DFT results

At the HISS level, ordered CsK₀.₅Rb₀.₅S [P4̄m2] shows an average volume per atom of 41 Å^3/atom.

According to PET-OMat-S (machine-learned potential), LaAg3Al2 [P6/mmm] has an average volume per atom of 21 Å^3/atom. Experimentally, it has a volume of 20.21 Å³/atom (diffraction).

At the PBEsol level, Al1 B1 Ga4 N6 [R3] (+1% strain applied along the [0001] axis) shows an average volume per atom of 10 Å^3/atom.

At the r2SCAN level, As1 F5 K2 O1 [I4mm] shows an average volume per atom of 15 Å^3/atom.